Ta<sub>3</sub>WCu<sub>4</sub>Al<sub>4</sub> (Cm), Zr-on-Ta substitution (Zr<sub>Ta</sub>) (next to 5 Al, 7 Cu, 3 Ta and 1 W), 16.7% Zr substitution by r2SCAN-L (remark: doubtful: the average over energy may be far from the value at the Fermi level itself, and can even change the other way) → electronic DOS in a window of about ±0.4 eV centered on the Fermi energy 0.515 states/eV per atom
H4MnO2Br2 (C2/m), neutral Br vacancy, 36-atom cell by DFT-PBEsol (remark: not the ground state) → total spin moment m<sub>s</sub> of the cell 19 μB, maximum site-projected spin moment 4.108 μB
PbSnSe<sub>2</sub> (P4/nmm), (001) face, 12.1 Å thick film by mBEEF → electron affinity 3.30 eV
Zr<sub>3</sub>Pt<sub>2</sub>NiAl<sub>3</sub> (P-62m) by MS0 → V/N 17.0 Å³ per atom
MgIr<sub>2</sub>Sn<sub>2</sub> (Pmmn) by DFT-r2SCAN → electronic DOS in a window of about ±0.4 eV centered on the Fermi energy 0.379 states/eV per atom
AuBi (Fm-3m), (110) face, 10.3 Å thick film by r2SCAN+SOC → E<sub>surf</sub> 0.59 J/m2
Ac2SH4 (R-3m), neutral H vacancy (11-fold site), 49-atom cell, from the pure elements by PET-OMat-S+D3(BJ) (machine-learned potential) → formation energy 0.91 eV
ScPO<sub>3</sub> (R3m) by SOGGA11 (remark: doubtful) → harmonic mean of the directional hole effective masses 6.954 mₑ
Sn<sub>4</sub>Ge<sub>6</sub>SiC (Cm) by DFT-r2SCAN → mean interatomic distance between carbon and its 4 nearest neighbouring atoms 2.085 Å, mean interatomic distance between silicon and its 4 nearest neighbouring atoms 2.446 Å
Ti4Fe5Al (P4/mmm), (110) surface, 6.2 Å film by DFT-PBEsol → E<sub>surf</sub> 2.84 J/m2
BiSF (Pnma), two-dimensional structure, 2 layers thick by r2SCAN+D3(BJ) → E<sub>vac</sub> − E<sub>VBM</sub> 6.29 eV
FeCoNi<sub>4</sub>S<sub>8</sub> (I-4m2) by DFT-r2SCAN → electronic DOS in a window of about ±0.4 eV centered on the Fermi energy 0.493 states/eV per atom
KH2N (P21212) by DFT-r2SCAN → V/N 12.7 Å³ per atom [measured: KH2N (P21/m): volume = 13.86 Å³/atom (diffraction)]
LaRu2AlO6 (Pmn21) by DFT-PBEsol → Debye temperature Θ<sub>D</sub> from the average sound velocity 478.1 K
HfSiO4 (I41md) by DFT-r2SCAN → ΔH<sub>f</sub> -3.23 eV per atom [measured: HfSiO4 (I41/amd): formation enthalpy = -2050 kJ/mol (powder, 298 K, drop solution calorimetry)]
Ca<sub>2</sub>Pt<sub>3</sub>PdAl<sub>4</sub> (P-4m2), neutral Pt-site vacancy (V<sub>Pt</sub>) (4-fold site), 40-atom supercell by DFT-PBEsol → electronic DOS in a window of about ±0.4 eV centered on the Fermi energy 0.474 states/eV per atom
CdSiSbAs (I212121) by PET-OMat-S+D3(BJ) (machine-learned potential) → K<sub>0</sub> 55 GPa
Sc5CNCl7 (P-1), far pair by DFT-HSE06 → electronic DOS in a window of about ±0.4 eV centered on the Fermi energy 0.184 states/eV per atom
PdNi<sub>4</sub> (C2/m), (100) face, 7.2 Å thick film by DFT (LDA) → electronic DOS in a window of about ±0.2 eV centered on the Fermi energy 1.815 states/eV per atom, electron spin polarization in an energy window around E<sub>F</sub> -79.08 %, maximum site-projected spin moment 0.739 μB
CoNi<sub>3</sub>Cu<sub>2</sub> (P4mm), (110) face, 7.0 Å thick film by DFT (LDA) → theoretical E<sub>g</sub> 0.00 eV
AgAlO2 (Pna21), Co substituting for Al, 1 in 8 by DD-PBE0 → theoretical largest energy gap near the Fermi level 3.050 eV, theoretical electronic gap between occupied and empty levels 3.050 eV, total spin moment m<sub>s</sub> of the cell 4 μB, maximum site-projected spin moment 3.093 μB [measured: undoped AgAlO2 (Pna21): band gap = 2.83 eV]
In<sub>7</sub>N<sub>3</sub>P<sub>3</sub>As (Cm), Zn-on-In substitution (Zn<sub>In</sub>) (site 3 of 7), site fraction 1/14 by DFT-HSE06 → electronic DOS in a window of about ±0.4 eV centered on the Fermi energy 0.087 states/eV per atom
Rh<sub>2</sub>Cu (P-3m1), Zn-on-Cu substitution (Zn<sub>Cu</sub>), site fraction 1/9 by DFT-r2SCAN → ΔE<sub>sub</sub> -0.77 eV
BiIn<sub>3</sub>S<sub>6</sub> (P2<sub>1</sub>/m) by HISS+SOC → theoretical E<sub>g</sub> 2.33 eV
ordered MgS<sub>0.5</sub>Te<sub>0.5</sub> (I-42d) by DFT-PBEsol → V/N 27.4 Å³ per atom
ZrTiNb<sub>2</sub>N<sub>4</sub> (P3m1), neutral N-site vacancy (V<sub>N</sub>) (next to 3 Nb and 3 Zr), 32-atom supercell by DFT-r2SCAN → electronic DOS in a window of about ±0.4 eV centered on the Fermi energy 0.349 states/eV per atom
Mg<sub>3</sub>Si<sub>2</sub>, (100) surface slab, thickness ~8 Å, Zn replacing the outermost Mg atoms by DFT-HSE06 → theoretical E<sub>g</sub> 0.00 eV
GdCu<sub>2</sub>Si<sub>2</sub> (I4/mmm), (100) face, 4.0 Å thick film by PBEsol+SOC → total magnetic moment per atom 1.40 μB per atom
Mo8AlCdGe2C4 (Imm2) by SOGGA11 (remark: doubtful: it includes the strain energy of another functional's geometry) → ΔH<sub>f</sub> -0.22 eV per atom
Ti<sub>4</sub>SiC<sub>2</sub>As (P-6m2), neutral Si interstitial (Si<sub>i</sub>), 32-atom supercell by DFT-r2SCAN → electronic DOS in a window of about ±0.4 eV centered on the Fermi energy 0.435 states/eV per atom
W<sub>3</sub>MoS<sub>6</sub>Te<sub>2</sub> (P-6m2), neutral antisite Te on the W sublattice (Te<sub>W</sub>) (next to 6 S), 36-atom cell, chemical potentials of the pure elements by DFT (LDA) (remark: doubtful: it includes the strain energy of another functional's geometry) → formation energy 5.01 eV
BaEu<sub>3</sub>Ti<sub>4</sub>O<sub>10</sub> (I4/mmm) by DFT-HSE06 (remark: doubtful: it includes the strain energy of another functional's geometry) → E<sub>mix</sub> (ref. Ba<sub>2</sub>Ti<sub>2</sub>O<sub>5</sub> and Eu<sub>2</sub>Ti<sub>2</sub>O<sub>5</sub>, both P4/mmm) 18.81 meV per atom